Computed values

| Compound | Symmetry | Method | Computed electronic band gap [eV] | experimental value |
|---|---|---|---|---|
| ordered Mg₀.₂₅Cd₀.₂₅Zn₀.₅Sb | #4 | HSE | 0.71 | - |
| Au₂BeSiSe₄ | #82 | HSE | 1.32 | - |
| ReW₂TaS₈ | #38 | HSE06+D3 | 1.50 | - |
| AlLiSe₂ | #122 | r²SCAN+rVV10 | 3.44 | AlLiSe2 (Pna21): band gap = 3.6 eV (powder, optical band gap) |
| HfSr₄N₄ | #2 | HSE | 1.75 | - |
| MoTiMgO₆ | #146 | r²SCANh | 3.83 | - |
| SrCa2Hf2O7 | Cmc21 | HSE | 6.01 | - |
| Li2BiSbS4 | P2/m | HSE | 1.67 | - |
| NiF2 | Pbcn | HSE | 6.07 | NiF2 (P42/mnm): band gap = 9.0 eV |
| Ni₁₃Sr₁₆H₄₈ | #225 | GGA-PBEsol | 0.00 | - |
| AlCdGe₃Si₃AsS | #160 | HSE | 1.16 | - |
| Tl₃AsSe₃ | #198 | HSE | 1.56 | Tl3AsSe3 (R3m): band gap = 1.3 eV |
| AlNb₃C₂ | #194 | r²SCAN | 0.00 | - |
| Bi2SF4 | R3m | r²SCAN+rVV10 | 2.74 | - |
| BS | #194 | HSE06+D3 | 2.79 | BS (rhombohedral layered r-BS, R-3m): band gap = 3.1 eV (powder, 300 K, UV-visible absorption spectroscopy) |
| Hg2WO4 | P21/c | HSE | 3.35 | - |
| SbBO₄ | #141 | DD-RSH-CAM with spin-orbit coupling | 4.80 | - |
| BiAu₃Y₃Sb₃ | #161 | HSE | 0.92 | - |
| Al₂MgGeO₆ | #146 | r²SCAN+U | 5.35 | - |
| PbLi₂SiTe₄ | #121 | HSE06+D3 | 1.36 | - |
| GeMoO₄ | #12 | HSE | 1.33 | - |
| SnCaSr₂BaSeS₄ | #1 | TASK | 3.02 | - |
| Pt₅MgSi | #123 | r²SCAN | 0.00 | - |
| ZrZn₃Sb₈O₁₇ | #1 | HSE | 2.79 | - |